{"formula": "hexagonal SrCu₃", "sg": "P6̄2m, #189", "xc": "r2SCAN", "net spin moment [μB per atom]": 0.0}
{"formula": "monoclinic Ho₃NbO₇", "sg": "Cm, #8", "xc": "PBE", "remark": "4f moments left out", "net spin moment [μB per atom]": 0.0}
{"formula": "tetragonal GaZrF₅", "sg": "P4mm, #99", "xc": "HSE06", "calculated minimum direct band gap [eV]": 5.51, "ρ [g/cc]": 2.98, "ΔE vs. competing phases [meV atom⁻¹]": 93}
{"formula": "Tl2Se", "sg": "I422", "xc": "r²SCAN+rVV10", "net spin moment [μB per atom]": 0.0}
{"formula": "U9B2N9", "sg": "Cmmm", "xc": "r2SCAN", "ΔHf [eV/atom]": -1.4}
{"formula": "rhombohedral KAu₃S₂", "sg": "R3̄m, #166", "xc": "HSEsol", "ΔHf [eV/atom]": -0.4}
{"formula": "LaOF", "sg": "P-62m", "xc": "r2SCAN", "ΔHf [eV/atom]": -4.0, "measured": "LaOF (R-3m): formation enthalpy -1211 kJ/mol, or -4.184 eV/atom (powder, 298 K, oxide melt drop solution calorimetry)"}
{"formula": "monoclinic ordered TeI₀.₅Br₀.₅", "sg": "C2/m, #12", "xc": "r²SCAN+D4", "remark": "the crystal is unstable", "iodine loss energy referenced to the elemental solid [eV per I atom]": 0.13}
{"formula": "orthorhombic TcSb", "sg": "Pnma, #62", "xc": "r2SCAN", "net spin moment [μB per atom]": 0.0}
{"formula": "tetragonal CdMoTeO₆", "sg": "P4̄2₁m, #113", "xc": "r²SCAN+rVV10", "incompressibility [GPa]": 68}
{"formula": "CuAl2Cl8", "sg": "P21/c", "xc": "r²SCAN+rVV10", "remark": "the magnetic order is undecided", "highest magnetic moment on any atom [μ_B]": 0.58, "saturation magnetization [T]": 0.04}
{"formula": "monoclinic RbLuW₂O₈", "sg": "C2/c, #15", "xc": "r²SCANh", "calculated band gap [eV]": 4.9}
{"formula": "orthorhombic Ti₃Nb₄Mo₂Se", "sg": "Cmcm, #63", "xc": "r2SCAN", "ρ [g/cc]": 7.70, "ΔE vs. competing phases [meV atom⁻¹]": 18, "atomisation energy per atom [eV/atom]": 5.66, "Fermi-level density of states [per eV per atom]": 0.85}
{"formula": "cubic MnRhBi", "sg": "F4̄3m, #216", "xc": "r2SCAN", "highest magnetic moment on any atom [μ_B]": 4.10, "saturation magnetization [T]": 0.00, "Fermi-level spin polarization magnitude [%]": 0.0, "energy of the lowest non-ferromagnetic order relative to the ferromagnetic state [meV per magnetic atom]": -9.3}
{"formula": "trigonal Mn₂CuBe₆", "sg": "P3̄m1, #164", "case": "no spin", "xc": "r2SCAN", "ρ [g/cc]": 4.91, "atomisation energy per atom [eV/atom]": 3.72, "Fermi-level density of states [per eV per atom]": 0.552}
{"formula": "NaLaS2", "sg": "R3m", "xc": "an optimally tuned hybrid (PBE-based, with a spin-orbit correction)", "calculated Eg,dir − Eg,fund (OT hybrid functional) [eV]": 0.30}
{"formula": "cubic Cu₃Ru₄O₁₂", "sg": "Im3̄, #204", "case": "no spin", "xc": "r2SCAN", "ΔHf [eV/atom]": -1.0}
{"formula": "rhombohedral NiSc₂TiO₆", "sg": "R3, #146", "xc": "r²SCAN+U", "ρ [g/cc]": 4.46, "ΔE vs. competing phases [meV atom⁻¹]": 48}
{"formula": "orthorhombic AgCuS", "sg": "Cmcm, #63", "xc": "r²SCANh", "ΔHf [eV/atom]": -0.2}
{"formula": "ScTiC2", "sg": "R-3m", "xc": "PBE", "ΔHf [eV/atom]": -0.5}
{"formula": "rhombohedral Ba₂Pt", "sg": "R3̄m, #166", "case": "no spin", "xc": "HSE06", "atomic volume [Å³ per atom]": 46}
{"formula": "rhombohedral Pa₂OsAs", "sg": "R3̄m, #166", "xc": "r2SCAN", "atomic volume [Å³ per atom]": 24}
{"formula": "orthorhombic SrGeOS₂", "sg": "P2₁2₁2₁, #19", "xc": "r2SCAN", "ρ [g/cc]": 3.44, "ΔE vs. competing phases [meV atom⁻¹]": -22, "atomisation energy per atom [eV/atom]": 4.61, "measured": "SrGeOS2 (orthorhombic): density 3.51 g/cm³ (calculated from X-ray cell)"}
{"formula": "tetragonal Nb₂Fe₂SnTe", "sg": "I4̄2d, #122", "xc": "r²SCAN+rVV10", "ΔHf [eV/atom]": -0.2}